DFT results

rhombohedral HfGeS2 (R-3m, #166), on the lattice of HfSnS2 / PBEsol / density of states within about 0.2 eV of the Fermi level 0.434 states/eV per atom / mean Fermi velocity 6.674 10⁵ m/s / Drude plasma energy (mean over directions) 4.954 eV / Drude plasma energy (in the basal plane) 5.397 eV / Drude plasma energy (along c) 3.922 eV / resistivity times mean free path, ρλ (mean over directions) 14.18 10⁻¹⁶ Ω m²
tetragonal ZrNi2Si2 (I4/mmm, #139), +1.5% uniaxial strain along [001], other dimensions held / LDA (VWN) / density of states within about 0.2 eV of the Fermi level 0.610 states/eV per atom
Ru2Ni (I4/mmm) / SOGGA / density of states within about 0.2 eV of the Fermi level 1.186 states/eV per atom / mean Fermi velocity 3.792 10⁵ m/s / shear modulus (Hill average) 162.0 GPa / Young's modulus (Hill average) 411.3 GPa / elastic constant C11 557.8 GPa / elastic constant C12 131.9 GPa
fct CoPt, -1.2% uniaxial strain along [110] / PBEsol / density of states within about 0.2 eV of the Fermi level 1.077 states/eV per atom / mean Fermi velocity 4.011 10⁵ m/s / spin polarisation near the Fermi level -60.93 % / largest spin moment on one atom 1.859 μB / energy relative to the unstrained cell 1.340 meV/atom / uniaxial stress, positive in tension -2.757 GPa [experiment: CoPt (P4/mmm): ordered moment = 1.7 μB (for Co, on a powder)]
Cu4As (I4/m) / PBEsol / density of states within about 0.2 eV of the Fermi level 0.298 states/eV per atom
cubic ScPdAgZn (F-43m, #216) / mBEEF / density of states within about 0.2 eV of the Fermi level 0.486 states/eV per atom / mean Fermi velocity 6.703 10⁵ m/s
Ta4W5 (P-3m1) / PBEsol / density of states within about 0.2 eV of the Fermi level 0.636 states/eV per atom / shear modulus (Hill average) 102.7 GPa / Young's modulus (Hill average) 273.4 GPa / elastic constant C11 398.8 GPa / elastic constant C12 207.7 GPa / elastic constant C13 199.7 GPa
trigonal TiMo3C2N2 (P-3m1, #164) / r²SCAN / density of states within about 0.2 eV of the Fermi level 0.439 states/eV per atom
orthorhombic TaIr (Cmmm, #65) / r²SCAN / density of states within about 0.2 eV of the Fermi level 0.699 states/eV per atom / mean Fermi velocity 4.899 10⁵ m/s
rhombohedral Hf2AsP (R3m, #160) / HSE06 / density of states within about 0.2 eV of the Fermi level 0.087 states/eV per atom
tetragonal Mg2ScPb (P4/mmm, #123) / LDA / density of states within about 0.2 eV of the Fermi level 0.421 states/eV per atom / mean Fermi velocity 5.944 10⁵ m/s
monoclinic ZrMnAu4 (C2/m, #12) / optPBE-vdW / density of states within about 0.2 eV of the Fermi level 0.434 states/eV per atom / spin polarisation near the Fermi level 15.84 % / largest spin moment on one atom 3.990 μB
tetragonal WCo3Al2 (P4/mmm, #123), +0.75% biaxial strain in the (001) plane / AM05 / density of states within about 0.2 eV of the Fermi level 0.485 states/eV per atom / energy relative to the unstrained cell 1.656 meV/atom / mean in-plane stress, positive in tension 3.052 GPa
hexagonal Nb3CoAl3Ga2 (P-62m, #189) / HSE12 (remark: doubtful: the cell isn't fully relaxed) / density of states within about 0.2 eV of the Fermi level 0.293 states/eV per atom / spin polarisation near the Fermi level -18.46 % / largest spin moment on one atom 1.636 μB
hexagonal HfAuZn (P-6m2, #187) / MS0 / density of states within about 0.2 eV of the Fermi level 0.540 states/eV per atom / mean Fermi velocity 5.896 10⁵ m/s
CaYC4 (Cmmm) / HSE06 / density of states within about 0.2 eV of the Fermi level 0.130 states/eV per atom
hexagonal MoRhNi (P63/mmc, #194) / PBEsol / density of states within about 0.2 eV of the Fermi level 1.626 states/eV per atom / spin polarisation near the Fermi level 10.71 % / shear modulus (Hill average) 43.49 GPa / Young's modulus (Hill average) 123.8 GPa / elastic constant C11 357.4 GPa / elastic constant C12 316.3 GPa
cubic VMo (Fd-3m, #227) / LAK / density of states within about 0.2 eV of the Fermi level 0.972 states/eV per atom / mean Fermi velocity 4.687 10⁵ m/s
tetragonal Fe5NiGa2 (I4/mmm, #139), -2% biaxial strain in the (100) plane / optB86b-vdW / density of states within about 0.2 eV of the Fermi level 0.758 states/eV per atom / spin polarisation near the Fermi level -40.43 % / largest spin moment on one atom 2.339 μB
tetragonal Pt5Au (P4/mmm, #123), -1.2% biaxial strain in the (001) plane / r²SCAN+SOC / density of states within about 0.2 eV of the Fermi level 1.219 states/eV per atom / mean in-plane stress, positive in tension -2.799 GPa
tetragonal Fe4Al3Ge (P4/mmm, #123) / AM05 / density of states within about 0.2 eV of the Fermi level 1.010 states/eV per atom / spin polarisation near the Fermi level -48.58 % / largest spin moment on one atom 0.666 μB
tetragonal LaTaNbCu2 (I-4m2, #119) / HSE06 / density of states within about 0.2 eV of the Fermi level 0.934 states/eV per atom
tetragonal ZrCuAg2 (I-4m2, #119), on the lattice of ZrAuAg2 / r²SCAN+SOC / density of states within about 0.2 eV of the Fermi level 0.692 states/eV per atom / mean Fermi velocity 4.003 10⁵ m/s
monoclinic In2Al2N3Sb (Cm, #8) / PBEsol / density of states within about 0.2 eV of the Fermi level 0.185 states/eV per atom
LaNiRuSi2 (I-4m2), on the lattice of LaNiRuGe2 / HSE06 / density of states within about 0.2 eV of the Fermi level 0.321 states/eV per atom
tetragonal MgGa2Si2 (I4/mmm, #139), on the lattice of MgGa2Al2 / r²SCAN / density of states within about 0.2 eV of the Fermi level 0.406 states/eV per atom
AgCu (P4/mmm) / N12 / density of states within about 0.2 eV of the Fermi level 0.286 states/eV per atom / mean Fermi velocity 10.35 10⁵ m/s / shear modulus (Hill average) 37.42 GPa / Young's modulus (Hill average) 101.3 GPa / elastic constant C11 173.4 GPa / elastic constant C12 73.60 GPa
tetragonal CuPd2 (I4/mmm, #139), on the lattice of PtPd2 / r²SCAN / density of states within about 0.2 eV of the Fermi level 1.062 states/eV per atom / mean Fermi velocity 3.374 10⁵ m/s
tetragonal Sc2HfInC (P4/mmm, #123), +1% uniaxial strain along [110] / LDA+SOC / density of states within about 0.2 eV of the Fermi level 0.429 states/eV per atom
Bi2Te3-type In2Te3 (R-3m), +4.5% uniaxial strain along [11-20], other dimensions held / rVV10 / density of states within about 0.2 eV of the Fermi level 0.349 states/eV per atom / energy relative to the unstrained cell 12.04 meV/atom / uniaxial stress, positive in tension 2.513 GPa
rhombohedral KMoCl6 (R-3, #148) / r²SCAN / density of states within about 0.2 eV of the Fermi level 0.638 states/eV per atom / spin polarisation near the Fermi level 100 % / largest spin moment on one atom 0.826 μB
tetragonal Hf2Si (I4/mcm, #140) / HSEsol / density of states within about 0.2 eV of the Fermi level 0.333 states/eV per atom